First-principles data

We ran r2SCAN on Li5Cr2H13 in #12 and found that its volume is 7.9 Å³/atom.

When Sm3Pt7Sb4 in #12 is calculated with r2SCAN, the volume is 20.6 Å³/atom. Experimentally, Sm3Pt7Sb4 (C2/m) has a volume of 20.12 Å³/atom (diffraction).

When URhC2 in #59 (spin-paired calculation) is calculated with r2SCAN, the volume is 12.3 Å³/atom.

We ran r2SCAN+rVV10 on (ClO2F)(ClF) in #1 and found that its volume is 17.0 Å³/atom.

We ran PBE on beta-arsenic telluride in #166 and found that its volume is 29.9 Å³/atom. In experiments on As2Te3 (C2/m), the volume is 28.47 Å³/atom (diffraction).

We ran r2SCAN on Be3Ga2B2S9 in Cc and found that its volume is 16.6 Å³/atom.

When AgSbSBr2 in #63 is calculated with optB86b-vdW, the volume is 25.4 Å³/atom.

We ran r2SCAN+U on Cs2InCrCl6 in #65 and found that its volume is 30.1 Å³/atom.

We ran PBE on TbIrBe2Si in #107 and found that its volume is 15.2 Å³/atom.

We ran r2SCAN on Tl2TcBr6 in #225 and found that its volume is 31.1 Å³/atom.

We ran r2SCAN+U on LiV4O5 in P-1 and found that its volume is 9.5 Å³/atom.

When EuIn4 in #12 is calculated with PBE, the volume is 28.3 Å³/atom. In experiments on it, the volume is 27.29 Å³/atom (diffraction).

We ran r2SCAN on GeV5O12 in #65 and found that its volume is 9.7 Å³/atom.

When ZrNbC2 in #166 is calculated with r2SCAN, the volume is 12.1 Å³/atom.

When Ni2OsIr3 in #123 is calculated with r2SCAN, the volume is 13.0 Å³/atom.

We ran PBE on Tm3NiGe4 in #146 and found that its volume is 20.6 Å³/atom.

We ran r2SCAN+U on CaNiO3 in #194 and found that its volume is 10.9 Å³/atom.

We ran r2SCAN+rVV10 on Mn2TaAs2F3 in #5 and found that its volume is 17.6 Å³/atom.

When KZnInAs2 in #119 is calculated with HSEsol, the volume is 25.5 Å³/atom.

We ran r2SCAN on vanadium monoxide (VO) in #194 and found that its volume is 10.6 Å³/atom. In experiments on VO (Fm-3m), the volume is 8.57 Å³/atom (diffraction).

When K2CdSiS4 in I-42m is calculated with HSEsol, the volume is 23.4 Å³/atom.

We ran r2SCAN on AgBi2S3Cl in #11 and found that its volume is 23.6 Å³/atom. Experiment gives AgBi2S3Cl (P21/m) a volume of 23.39 Å³/atom (diffraction).

We ran r2SCAN on LiBeAlF6 in #1 and found that its volume is 10.2 Å³/atom.

When Pb2TeO2F4 in #12 is calculated with r2SCAN+rVV10, the volume is 17.6 Å³/atom.